First-principles data

- ordered VW0.5Mo0.5 in Fm-3m, P = 1.5 GPa: LAK density of states within about 0.2 eV of the Fermi level 0.869 states/eV per atom, mean Fermi velocity 5.332 10⁵ m/s
- GaAl3N4 in Amm2, +1% uniaxial strain along [100]: DD-RSH-CAM calculated smallest direct gap 5.299 eV; vs lab value: Al0.75Ga0.25N (alloy, wurtzite, P63mc): band gap 5.25 eV (film, 300 K, deep-UV photoluminescence)